When RuRhCo (space group Pmm2, #25) is calculated with PET-OMat-S (machine-learned potential), the min. optical phonon freq. at Γ (imag. as negative) is 90.54 cm-1.
We ran HSE06+D3 on BiInS3 (space group R3m, #160) (on the lattice of BiInSe3) and found that its calculated lowest direct bandgap is 1.983 eV. In experiments on BiInS3 (Pnma), the band gap is 1.3 eV (film, 500 nm, optical absorption).
When CuGePS (space group R3m) is calculated with r2SCAN, the atomic volume is 18.7 Å³/atom.
We ran LDA on cubic Laves phase ScCo2 (spins ferromagnetic) and found that its magnetic moment per atom is 0.00 Bohr magnetons per atom.
We ran HSE06 on Chevrel-phase Mo6AgSe8 and found that its N(E) within ~0.4 eV of E_F is 0.372 states/eV per atom.
We ran HSE06 on Zr2VGe6 (space group C222) and found that its formation energy per atom is -0.41 eV per atom.
When Cd2SeTe (space group R3m, #160) is calculated with PBEsol, the VRH shear modulus G is 14.51 GPa, the Young's modulus (Voigt–Reuss–Hill average) is 39.40 GPa, the C11 is 69.81 GPa, the C12 is 35.95 GPa, the C13 is 32.34 GPa and the C33 is 73.94 GPa.
We ran PBEsol+U+SOC on CuAl3P2S2 (space group P-4m2, #115) and found that its atomic volume is 19.4 Å³/atom.
When CrW3C2N2 (space group P-6m2) is calculated with optB86b-vdW, the N(E) within ~0.2 eV of E_F is 0.371 states/eV per atom.
When La2Ti2SiO9 (space group C2/m, #12) is calculated with HSE06, the calculated band gap is 4.25 eV.
We ran HSE06 on Cd7Cu (space group Cmmm, #65) and found that its N(E) within ~0.2 eV of E_F is 0.267 states/eV per atom.
We ran PET-OMAD-S (machine-learned potential) on Au2BiSe (space group R-3m, #166) and found that its atomic volume is 22.4 Å³/atom.
We ran PBEsol on Ca2Ir4ZnGe3 (space group P-4m2, #115) and found that its C33 is 211.2 GPa, its C44 is 40.15 GPa, its Hill-averaged Poisson ratio is 0.364, its polycrystalline longitudinal sound velocity is 4.410 km/s, its aggregate shear-wave velocity V_S is 2.041 km/s and its Debye temperature from elastic wave velocities is 263.1 K.
We ran BEEF-vdW on TiGeO4 (space group I-4, #82) (remark: doubtful) and found that its orientationally averaged effective hole mass (harmonic average) is 3.169 m₀.
We ran MGGAC on HgInTeI (space group P3m1, #156) (-1.6% biaxial strain in the (0001) plane) and found that its orientationally averaged effective hole mass (harmonic average) is 0.451 m₀.
When ReFe2Al (space group F-43m, #216) is calculated with PBEsol, the formation energy per atom is -0.03 eV per atom.
When Co2Pt2Ni7 (space group C2/m, #12) is calculated with r2SCAN, the N(E) within ~0.4 eV of E_F is 1.044 states/eV per atom, the spin polarization P close to the Fermi level is -69.85 % and the maximum atom-resolved spin moment is 1.964 Bohr magnetons.
We ran r2SCAN+D3(BJ) on CI3F (space group Pnma) (at 3 GPa) and found that its atomic volume is 26.8 Å³/atom.
When RbMnBiCl6 (space group P312, #149) is calculated with r2SCAN, the atomic volume is 32.5 Å³/atom.
We ran HSE06 on Sc3SnP2 (space group P63/mmc, #194) and found that its formation energy per atom is -1.39 eV per atom.
We ran LDA on Ru6PtNi2 (space group P-3m1, #164) and found that its N(E) within ~0.2 eV of E_F is 1.228 states/eV per atom.
When MnFe14Si (space group Cmmm, #65) (+0.75% uniaxial strain along [100]) is calculated with SOGGA, the calculated band gap is 0.00 eV.
When beta-manganese monoboride (+1.5% uniaxial strain along [010]) is calculated with PET-OMat-S (machine-learned potential), the energy difference ΔE with respect to the unstrained lattice is 2.934 meV per atom and the σ_uniaxial (tensile > 0) is 7.575 GPa.
When Ag3TeSe4 (space group C2/m, #12) is calculated with mBEEF (remark: doubtful: it includes the strain energy of another functional's geometry), the formation energy per atom is 0.02 eV per atom.